Computed values

At the DFT (r2SCAN) level, a neutral Hf-on-As antisite (site 2 of 2) in Ca3Sc2HfAs6 (C2/m) (36-atom cell) shows a mean radial shift ⟨Δr⟩ of the defect's first neighbours (negative if inward) of 0.232 Å and a greatest distance moved by any host atom of 0.603 Å. According to SG4, Ga2Se2Te (I4_1md, #109) has a volume of 27.9 Å3/atom. When it is measured, the volume is 28.26 Å³/atom (diffraction). At the hybrid DFT (HSE06) level, the (11-20) surface of U2SbN2 (P-3m1) (7.6 Å film) shows a vacuum work function of 3.66 eV. At the hybrid DFT (HSE06) level, the (11-20) surface of MgPb2Sn2S5 (R3m, #160) (8.0 Å film) shows a surface energy σ of 0.10 J/m2.